tetragonal NaAuF₄ (space group I4/mcm, no. 140) by DFT-PBEsol (remark: doubtful: it includes the strain energy of another functional's geometry) -> heat of formation -1.68 eV per atom
hexagonal EuYSi₄N₇ (space group P6₃mc, no. 186) by PBE+U -> heat of formation -1.46 eV per atom
hexagonal Ru₆PtNi (space group P6̄m2, no. 187) by DFT-PBEsol -> heat of formation 0.08 eV per atom
orthorhombic SnSi₃C₂Ge₂ (space group Pmm2, no. 25) by DFT-PBEsol -> heat of formation 0.37 eV per atom
rhombohedral YOF, relaxed from C2/m by DFT-r2SCAN -> heat of formation -4.26 eV per atom; vs observed: formation enthalpy -1235 kJ/mol (powder, 298 K, oxide melt drop solution calorimetry)
orthorhombic Nd₂Mn₃Al₉ (space group Cmcm, no. 63) by DFT-PBE -> heat of formation -0.32 eV per atom
rock-salt MgTe, P3121 starting geometry by DFT (LDA) -> heat of formation -0.86 eV per atom; vs observed: MgTe (wurtzite, P63mc): formation enthalpy -209.2 kJ/mol (298 K)
cubic LiAl₅S₈ (space group F4̄3m, no. 216) by AM05 -> heat of formation -1.11 eV per atom
orthorhombic TiIrGe₂ (space group Pmn2₁, no. 31) by SCAN (remark: doubtful: it includes the strain energy of another functional's geometry) -> heat of formation -0.53 eV per atom
trirutile WV₂O₆ by PBE+U -> heat of formation -2.44 eV per atom
monoclinic ordered SnS₁.₂₅Se₀.₇₅ (space group Cm, no. 8) by DFT (LDA) (remark: doubtful: it includes the strain energy of another functional's geometry) -> heat of formation -0.44 eV per atom
trigonal Pt₂S₂SeTe (space group P3m1, no. 156) by DFT-r2SCAN (remark: doubtful: it includes the strain energy of another functional's geometry) -> heat of formation 0.07 eV per atom